Computed values

ZnSiAs$_{2}$ (C222)
functional: DFT-r2SCAN
compression modulus: 77 GPa

Mg3Ta8Os3Ir5Al3Sn5 (R3m)
functional: DFT-r2SCAN
mass per unit volume: 12.78 g/cm³
atomization energy per atom: 6.23 eV/atom

B3As2P (Cc), interstitial H
functional: r²SCAN, against HSE06's band edges
donor ionisation energy (E$_{C}$ − E$_{D}$): 1.14 eV
deepest defect energy level (above the VBM or below the CBM, whichever is closer): 0.70 eV
E$_{A}$ − E$_{V}$: 1.31 eV
formation energy of H_i⁺ at the VBM: 2.25 eV

ordered GeSe$_{0.25}$S$_{0.75}$ (P$\bar{1}$)
functional: r²SCAN+rVV10
compression modulus: 30 GPa

Bi$_{5}$AgLa$_{6}$ (C2/m)
functional: DFT-r2SCAN
compression modulus: 49 GPa

Cs3Pb4CuF12 (I-42m), (001) surface
functional: HSE06, as a correction to r²SCAN
remark: a learned potential puts a cut that couldn't be used 0.08 J/m² lower; the crystal distorts in a learned potential
HSE06 ionization potential of the most stable surface: 4.61 eV
electron affinity χ calculated with HSE06: 1.95 eV

Nb4C2SeCl2 (R3m)
functional: optB86b-vdW
magnetic moment: 0.00 Bohr magnetons per atom

α'-Sr$_{2}$SiO$_{4}$(013) surface (Pnma)
functional: DFT-r2SCAN
surface energy per unit area: 0.99 J m-2

AlInO$_{3}$(20$\bar{2}$1) surface (P6$_{3}$mc)
functional: DFT-r2SCAN
remark: may be polar
surface energy per unit area: 1.52 J m-2

Pd$_{3}$CaO$_{4}$ (Pm$\bar{3}$n)
functional: DFT-r2SCAN
volume per atom: 11.9 Å³ per atom
experiment: volume = 11.86 Å³/atom (diffraction)

Pd$_{33}$Se$_{4}$ (R3)
functional: r²SCAN+rVV10
remark: the magnetic order is undecided
magnetic moment: 0.09 Bohr magnetons per atom

Nb$_{2}$Ti$_{2}$AuRbO$_{10}$ (P2$_{1}$/m)
functional: DFT-r2SCAN
theoretical bandgap: 2.26 eV

GeV$_{2}$MoO$_{10}$ (P$\bar{1}$)
functional: r²SCAN+U
modulus of rigidity (G): 42 GPa
elastic modulus: 101 GPa

Ag$_{5}$Au$_{2}$In$_{5}$S$_{12}$O$_{48}$ (P$\bar{1}$)
functional: DFT-HSE06
theoretical bandgap: 2.43 eV

ZnRhLiGe(110) surface (F$\bar{4}$3m)
functional: DFT-r2SCAN
remark: on (110), next to Rh and Zn
DFT-r2SCAN energy of side-by-side H$_{2}$ dissociation products: -0.34 eV

InAsS$_{4}$ (I$\bar{4}$)
functional: r²SCAN+rVV10
compression modulus: 23 GPa

PbTaZr$_{2}$C$_{2}$ (P6$_{3}$/mmc)
functional: DFT-r2SCAN
mass per unit volume: 10.37 g/cm³
energy relative to competing phases: 35 meV atom⁻¹
atomization energy per atom: 6.99 eV/atom
DOS at E$_{F}$: 0.40 per eV per atom

Pd2Pt3Hg2Bi4 (R-3m)
functional: DFT-r2SCAN
mass per unit volume: 13.55 g/cm³
energy relative to competing phases: 48 meV atom⁻¹
atomization energy per atom: 3.42 eV/atom
DOS at E$_{F}$: 0.44 per eV per atom

Sr3C4Te (C2/m)
functional: r²SCAN, without spin-orbit coupling, over all directions
m$_{e}$*: 0.49 m0

TiZnGa2 (Pmma)
functional: DFT-r2SCAN
modulus of rigidity (G): 79 GPa
elastic modulus: 193 GPa

Mg$_{4}$S$_{3}$O$_{16}$Se (P$\bar{4}$m2)
functional: DFT-r2SCAN
magnetic moment: 0.00 Bohr magnetons per atom

Pt$_{4}$YCaSi$_{4}$ (P4mm)
functional: DFT-r2SCAN
surface energy of the most stable facet and termination: 1.09 J m-2
WF of the most easily formed facet in its most stable termination: 4.12 eV

Pt$_{3}$K$_{2}$Ge$_{3}$ (Cmcm)
functional: DFT-r2SCAN
enthalpy of formation: -0.44 eV/atom

Ti$_{2}$Sc$_{3}$Ge$_{3}$(10$\bar{1}$0) surface (P6$_{3}$/mcm)
functional: DFT-r2SCAN
surface energy per unit area: 1.62 J m-2

CdSeS (P2$_{1}$3), H at an interstitial site ($\mathrm{H_{i}}$)
functional: r²SCAN+rVV10, against HSE06's band edges
donor ionisation energy (E$_{C}$ − E$_{D}$): 1.46 eV
E$_{A}$ − E$_{V}$: 0.37 eV
deepest defect energy level (above the VBM or below the CBM, whichever is closer): 0.37 eV
formation energy of H_i⁺ at the VBM: 1.12 eV

Sb2Te3 (Pmma)
functional: a learned potential, on slabs that it relaxed and DFT didn't
average surface energy of the equilibrium crystal shape from slabs relaxed with a machine-learned potential rather than DFT: 0.32 J m-2
surface area share of the dominant form in the equilibrium morphology (slabs relaxed by ML potential, not DFT): 31 %
flatness of the equilibrium crystal shape from slabs relaxed with a machine-learning potential rather than DFT: 1.33
equilibrium crystal shape (ECS) elongation from MLFF-relaxed slabs without DFT relaxation: 1.55
equilibrium morphology sphericity (slabs optimised by ML potential, not by DFT): 0.89

Sn$_{5}$ZrZnO$_{13}$(100) surface (C2/m)
functional: DFT-r2SCAN
surface energy per unit area: 1.04 J m-2

Ti$_{2}$AlLiO$_{6}$(10$\bar{1}$1) surface (R3)
functional: DFT-r2SCAN
surface energy per unit area: 1.53 J m-2

CoB (Pnma)
functional: DFT-r2SCAN
modulus of rigidity (G): 165 GPa
elastic modulus: 424 GPa

Li13Cu4MgAl15Se7S25 (P1)
functional: DFT-r2SCAN
modulus of rigidity (G): 25 GPa
elastic modulus: 66 GPa

MgCu$_{12}$Bi$_{11}$GdSr$_{11}$S$_{36}$ (Pm)
functional: DFT-HSE06
theoretical bandgap: 2.23 eV

Zr$_{2}$RbN$_{3}$ (P$\bar{3}$m1)
functional: DFT-HSE06
theoretical smallest valence-to-conduction band separation at the same k-point: 3.16 eV
theoretical E$_{g}$^SOC: 2.47 eV